{"formula": "BAlP2", "sg": "P3m1", "xc": "MS2", "atomic volume [Å³/atom]": 15.8}
{"formula": "B2NAs", "sg": "C2/m, monoclinic", "xc": "GFN1-xTB (tight binding)", "average DOS within approximately ±0.2 eV of the Fermi level [states/eV per atom]": 0.118}
{"formula": "BaNb2P2O11", "sg": "R-3m, rhombohedral", "xc": "PET-OMat-S+D3(BJ) (machine-learned potential)", "atomic volume [Å³/atom]": 15.0}
{"formula": "Nb2O5 (niobium pentoxide)", "sg": "Pmmn, orthorhombic", "case": "-3% equibiaxial strain in (010)", "xc": "DFT-PBEsol", "maximum distance from O to its first-shell neighbors [Å]": 2.252, "lattice strain perpendicular to the (010) planes [%]": 2.734}
{"formula": "Be4TiV", "sg": "F-43m, cubic", "case": "+2.4% equibiaxial strain in (110)", "xc": "DFT-PBEsol", "calculated VBM–CBM gap [eV]": 0.00}
{"formula": "IrCoNiAl", "sg": "F-43m, cubic", "xc": "DFT-PBE", "average DOS within approximately ±0.2 eV of the Fermi level [states/eV per atom]": 0.765, "Fermi-surface average of vF [10⁵ m/s]": 2.549, "maximum local spin moment [μB]": 1.326, "free-carrier plasma energy averaged over all directions [eV]": 4.414, "direction-averaged ρλ [10⁻¹⁶ Ω m²]": 11.41}
{"formula": "TiSiN2O", "sg": "Cc, monoclinic", "case": "under 4 GPa pressure", "xc": "vdW-DF-C09", "electron effective mass [m_0]": 2.20}
{"formula": "Y5Co2In4", "sg": "Pbam, orthorhombic", "xc": "DFT-PBE", "maximum local spin moment [μB]": 0.000}
{"formula": "Ge4Si5C5", "sg": "Cm, monoclinic", "xc": "DFT-PBEsol", "remark": "doubtful: it includes the strain energy of another functional's geometry", "E_form [eV per atom]": 0.45}
{"formula": "SrNbSbS6", "sg": "P312, trigonal", "case": "under uniaxial strain of +3% in the [0001] direction", "xc": "DFT (LDA)", "lattice parameter along the a axis [Å]": 6.367, "cell parameter along the c axis [Å]": 6.276, "density ρ [g/cc]": 3.728, "mean NN distance [Å]": 2.488, "smallest first-neighbour distance of sulfur [Å]": 2.418, "maximum distance from S to its first-shell neighbors [Å]": 2.494}
{"formula": "CrFePbO5", "sg": "C2/m, monoclinic", "xc": "PBE+U", "atomic volume [Å³/atom]": 16.9}
{"formula": "NbMoRuCo", "sg": "Pmmm, orthorhombic", "case": "-0.5% equibiaxial strain in (100)", "xc": "DFT-PBEsol", "lattice parameter along the a axis [Å]": 3.719, "unit-cell edge length b [Å]": 3.837, "cell parameter along the c axis [Å]": 3.899, "density ρ [g/cc]": 10.41, "mean NN distance [Å]": 2.672, "smallest first-neighbour distance of cobalt [Å]": 2.672}
{"formula": "SnPtS2Se2", "case": "sheet, in-plane εxx = εyy = +1.6%", "xc": "DFT-HSE06", "E_vac − E_VBM [eV]": 6.24}
{"formula": "AuIn4", "sg": "I4/mmm, tetragonal", "xc": "PET-OMat-S (machine-learned potential)", "remark": "doubtful: it relaxed to a cell whose proportions differ from the given one's by over 8%; without LO-TO splitting", "top zone-centre optical mode [1/cm]": 100}
{"formula": "Co4B3", "sg": "C2/c", "case": "at 7.5 GPa", "xc": "DFT-PBEsol", "atomic volume [Å³/atom]": 7.8}
{"formula": "In2GeSiO7", "sg": "Cm, monoclinic", "case": "(010) in-plane biaxial strain of +2%, no out-of-plane cell relaxation", "xc": "HSE06@PBE", "calculated Eg (direct) [eV]": 3.934}
{"formula": "SnSi2GeO8", "sg": "P1, triclinic", "xc": "DFT-r2SCAN", "remark": "without LO-TO splitting", "top zone-centre optical mode [1/cm]": 1152}
{"formula": "cubic perovskite lead metastannate", "case": "under 4 GPa pressure", "xc": "GW (G0W0@PBE)", "calculated VBM–CBM gap [eV]": 3.10, "measured": "PbSnO3 (Fd-3m) at ambient pressure: band gap = 2.8 eV (powder, UV-vis diffuse reflectance)"}
{"formula": "Sb4NBr", "sg": "P3m1, trigonal", "case": "with the lattice vectors of Sb4NI", "xc": "rev-vdW-DF2", "mean NN distance [Å]": 2.771, "avg. 1NN shell distance (Br site) [Å]": 3.549}
{"formula": "high tridymite (silica)", "case": "under uniaxial strain of -1.2% in the [11-20] direction", "xc": "DFT-r2SCAN", "electron effective mass [m_0]": 0.61, "measured": "SiO2 (amorphous): electron mass = 0.5 m_e (film, tunnelling effective mass, thermally grown thin oxide, Fowler-Nordheim tunnelling)"}
{"formula": "NaLiBi2O6", "sg": "R3", "xc": "DFT-PBE", "remark": "doubtful", "mean high-frequency relative permittivity": 7.458, "static refractive index n(0) averaged over directions": 2.731}
{"formula": "HfZrTi2O8", "sg": "Pmm2, orthorhombic", "case": "applied [001]–[010] shear of +4.5%", "xc": "DFT-PBEsol", "direction-averaged hole mass mh (harmonic mean) [m_0]": 1.753, "energy relative to the unstrained structure [meV per atom]": 2.248, "shear component of the stress tensor [GPa]": 1.314}
{"formula": "SrMg", "sg": "Pm-3m, cubic", "case": "with the lattice vectors of SrHg", "xc": "DFT-PBE", "elastic stiffness c44 [GPa]": 25.92, "Voigt-Reuss-Hill Poisson ratio ν_VRH": 0.290, "aggregate compressional wave velocity VP [km s⁻¹]": 4.188, "polycrystalline transverse sound velocity [km s⁻¹]": 2.278, "Debye temperature from elastic constants [K]": 237.2}
{"formula": "rutile (titanium dioxide)", "case": "applied [001]–[100] shear of +3%", "xc": "DFT-PBE", "direction-averaged hole mass mh (harmonic mean) [m_0]": 3.534, "energy relative to the unstrained structure [meV per atom]": 3.455, "shear component of the stress tensor [GPa]": 3.455, "measured": "unstrained TiO2 (anatase, I41/amd): hole mass = 0.8 m_e (298 K)"}